First-principles data

With HSE06, we obtain for Pb2ScNbO6 (#8) a theoretical band gap of 3.7 eV. Measurements on Pb2ScNbO6 (alloy, Pm-3m) find a band gap of 3.2 eV (optical absorption edge).